First-principles data

LDA run on SnWS4 [P2/m], at 2 GPa finished: density of states within about 0.2 eV of the Fermi level = 0.298 states/eV per atom
RPBE run on Co3PdB2 [Fmm2], +1.5% uniaxial strain along [001] finished: net moment = 0.5 μB per atom
PBE run on Pt2PdNiGe4 [Pm], at 6 GPa finished: lattice constant a = 5.625 Å, lattice constant b = 3.609 Å, lattice constant c = 6.068 Å, density = 11.40 g/cm³, mean distance to the nearest neighbour = 2.445 Å, shortest distance from Ge to its first shell of neighbours = 2.416 Å
PET-OMAD-S (machine-learned potential) run on TaHfC2 [P-3m1] finished: elastic constant C44 = 117.2 GPa, Poisson's ratio (Hill average) = 0.254, longitudinal speed of sound in a polycrystal = 5.865 km/s, transverse speed of sound in a polycrystal = 3.368 km/s, elastic Debye temperature = 484.6 K
PBE run on rock-salt YN [Fm-3m], uniaxial strain ∥ [110]: +0.8% (remark: without LO-TO splitting) finished: top optical phonon = 185 cm⁻¹
PBE run on RuCuGa2 [P4/mmm], at 6 GPa finished: computed band gap = 0.0 eV
PBEsol run on Au4NCl [I-4m2] finished: density of states within about 0.2 eV of the Fermi level = 0.222 states/eV per atom
PBE run on Ni3Cu3Sn2 [Pmm2], sheared by +4.5% between the [010] and [001] axes finished: mean distance to the nearest neighbour = 2.591 Å, shortest distance from Cu to its first shell of neighbours = 2.501 Å, longest distance from Cu to its first shell of neighbours = 2.984 Å
PBE run on ordered FeGa0.6Al0.4 [C2/m] finished: density of states at the Fermi level = 0.882 states/eV per atom, spin polarisation near the Fermi level = -63.64 %, largest spin moment on one atom = 1.846 μB
r2SCAN run on LiCaSn2 [F-43m] finished: density of states within about 0.2 eV of the Fermi level = 0.436 states/eV per atom, mean Fermi velocity = 5.971 10⁵ m/s
LDA run on AlN finished: shear modulus (Hill average) = 123.2 GPa, Young's modulus (Hill average) = 308.0 GPa, elastic constant C11 = 387.2 GPa, elastic constant C12 = 139.3 GPa, elastic constant C13 = 106.0 GPa [expt.: shear modulus = 131 GPa, Young's modulus = 340 GPa, C11 = 410 GPa, C12 = 149 GPa (wurtzite, 298 K), C13 = 100 GPa]
PBE run on ordered Sn0.5Ge0.5 [Fmmm], +1.5% equibiaxial strain in (001) finished: density of states within about 0.2 eV of the Fermi level = 0.417 states/eV per atom, mean Fermi velocity = 8.617 10⁵ m/s, energy relative to the unstrained cell = 3.734 meV/atom, mean in-plane stress, positive in tension = 1.680 GPa
SevenNet-0 (machine-learned potential) run on ordered ZnS0.5Se0.5 [P3m1], +2% equibiaxial strain in (0001) (remark: without LO-TO splitting) finished: top optical phonon = 256 cm⁻¹
r2SCAN run on TaCo2 [Fd-3m] finished: net moment = 1.0 μB per atom
PBEsol run on ordered Sn0.375Si0.625 [P-43m] finished: lattice constant a = 5.849 Å, density = 4.121 g/cm³, mean distance to the nearest neighbour = 2.468 Å
r2SCAN run on α-CTa2 [P-3m1] finished: density of states within about 0.2 eV of the Fermi level = 0.220 states/eV per atom, mean Fermi velocity = 5.080 10⁵ m/s
PBE+D3 run on lithium niobate-type ZnGeO3, -2% equibiaxial strain in (0001) finished: mean electron mass = 0.21 electron masses
PW91 run on CdIn2GeO6 [P-6m2], at 15 GPa finished: density of states within about 0.2 eV of the Fermi level = 0.084 states/eV per atom
LDA run on MgYAuPb [F-43m] (remark: doubtful: it includes the strain energy of another functional's geometry) finished: energy of formation = -0.5 eV per atom
PBEsol run on Fe4Co5Pt [Cmmm] finished: energy of formation = 0.1 eV per atom
PBEsol run on RhCo4Ni [P3m1], at 4 GPa finished: lattice constant a = 2.503 Å, lattice constant c = 12.05 Å, density = 10.09 g/cm³, mean distance to the nearest neighbour = 2.435 Å, shortest distance from Rh to its first shell of neighbours = 2.503 Å, longest distance from Rh to its first shell of neighbours = 2.579 Å
PBE run on MgCuZn2O4 [P-42m] finished: energy of formation = -1.4 eV per atom
r2SCAN run on rutile (TiO2) finished: volume = 10 Å³ per atom [expt.: volume = 10.41 Å³/atom (diffraction)]
PBE run on YTiO3 [P6_3/mmc] finished: density of states within about 0.2 eV of the Fermi level = 0.506 states/eV per atom, spin polarisation near the Fermi level = 53.96 %, largest spin moment on one atom = 0.293 μB [expt.: YTiO3 (Pnma): ordered moment = 0.753 μB (for Ti, 2 K, neutron powder diffraction)]